Calculated properties

ordered Zr0.5Ti0.5GeTe in P4mm, No. 99, Bi dopant on a Zr site (Bi_Zr), site fraction 1/4 by HSE06 → calculated largest spacing between adjacent energy levels near the Fermi level 0.255 eV, calculated highest occupied to lowest unoccupied eigenvalue gap 0.000 eV
GaAl5As3Sb3 in Pmm2, Si substituting for Sb (site 1 of 3), 1 in 6 by HSE06 → calculated largest spacing between adjacent energy levels near the Fermi level 1.042 eV, calculated highest occupied to lowest unoccupied eigenvalue gap 0.000 eV
wolframite-type GaTaO4 in P2/c, S substituting for O (next to 1 Ga and 2 Ta), 12.5% S by LDA → calculated largest spacing between adjacent energy levels near the Fermi level 1.681 eV, calculated highest occupied to lowest unoccupied eigenvalue gap 1.681 eV; vs observed: undoped GaTaO4 (P2/c): band gap = 4.61 eV (powder, diffuse reflectance)
B5P2AsSb2 in C2 by B3PW91 → calculated largest spacing between adjacent energy levels near the Fermi level 2.155 eV, calculated highest occupied to lowest unoccupied eigenvalue gap 2.155 eV